Mg3CdZn2Te6 [Cm]
functional: r2SCAN+rVV10
G-modulus: 16 GPa
E: 43 GPa

Y2ThRu6 [C2/c]
functional: r2SCAN
G-modulus: 32 GPa
E: 91 GPa

Cu2Pd3O8 [Pmn2_1, no. 31]
functional: r2SCAN+U
G-modulus: 39 GPa
E: 107 GPa

KReN2 [P6_3/mmc, no. 194]
functional: r2SCAN
G-modulus: 114 GPa
E: 284 GPa

BaGe2 [P-3m1]
functional: r2SCAN
G-modulus: 31 GPa
E: 77 GPa

Mg2PdAgGeSb [P2_1/m, no. 11]
functional: r2SCAN+rVV10
G-modulus: 20 GPa
E: 55 GPa

MgAl2SiP4 [Pmn21]
functional: r2SCAN+rVV10
G-modulus: 43 GPa
E: 110 GPa

rocksalt gallium telluride [Fm-3m, no. 225]
functional: r2SCAN+rVV10
G-modulus: 25 GPa
E: 65 GPa

MgMo2C3 [P6_3/mmc, no. 194]
functional: PBEsol
G-modulus: 123 GPa
E: 317 GPa

RaSr2PbTe4 [Cmmm]
functional: r2SCAN+rVV10
G-modulus: 21 GPa
E: 53 GPa

Sr2Al3 [Fdd2, no. 43]
functional: r2SCAN
G-modulus: 24 GPa
E: 59 GPa

Cr2TiV2O10 [Pc, no. 7]
functional: r2SCAN+U
G-modulus: 94 GPa
E: 241 GPa

Ba2AgBi [Fm-3m, no. 225]
functional: r2SCAN+rVV10
G-modulus: 18 GPa
E: 45 GPa

LaTe2S [Cmcm, no. 63]
functional: r2SCAN+rVV10
G-modulus: 27 GPa
E: 68 GPa

AuInO2 [R-3m, no. 166]
functional: r2SCAN
G-modulus: 36 GPa
E: 99 GPa

MnTiGeO5 [P-1]
functional: r2SCAN+U
G-modulus: 60 GPa
E: 157 GPa

Ga2BAsS2 [P3m1]
functional: r2SCAN+rVV10
G-modulus: 34 GPa
E: 83 GPa

Mg2RhPdIn2 [P-4m2]
functional: r2SCAN
G-modulus: 44 GPa
E: 113 GPa

Rb2BaGeTe4 [P2_12_12_1, no. 19]
functional: r2SCAN+rVV10
G-modulus: 9 GPa
E: 24 GPa

zinc-blende HgSe [F-43m]
functional: r2SCAN+rVV10
G-modulus: 13 GPa
E: 35 GPa
expt.: shear modulus = 14.8 GPa (isotropic average of measured elastic constants)

Tl2In4GeSe8 [P21]
functional: r2SCAN
G-modulus: 11 GPa
E: 27 GPa

Sc4SbS3 [P63/mmc]
functional: r2SCAN
G-modulus: 57 GPa
E: 143 GPa

NaNi3O6 [C2/m, no. 12]
functional: r2SCAN+U
G-modulus: 44 GPa
E: 110 GPa

ZrNb8 [P-31m]
functional: r2SCAN
G-modulus: 15 GPa
E: 43 GPa

NaBiTe2 [Fd-3m]
functional: r2SCAN+rVV10
G-modulus: 20 GPa
E: 50 GPa

TiTaRu2 [Fm-3m, no. 225]
functional: PBEsol
G-modulus: 85 GPa
E: 229 GPa

BaSr2SnS4 [Cm, no. 8]
functional: r2SCAN+rVV10
G-modulus: 21 GPa
E: 55 GPa

YNbN2 [I4_1/amd, no. 141]
functional: r2SCAN
G-modulus: 132 GPa
E: 334 GPa

ThPdSn [F-43m, no. 216]
functional: r2SCAN
G-modulus: 45 GPa
E: 117 GPa

TiTaO4 [Pc, no. 7]
functional: r2SCAN+U
G-modulus: 81 GPa
E: 215 GPa

Tb4Ga2O9 [P2_1/c, no. 14]
functional: r2SCAN
G-modulus: 66 GPa
E: 167 GPa

Hf3ZrO8 [P-42m]
functional: r2SCAN
G-modulus: 63 GPa
E: 170 GPa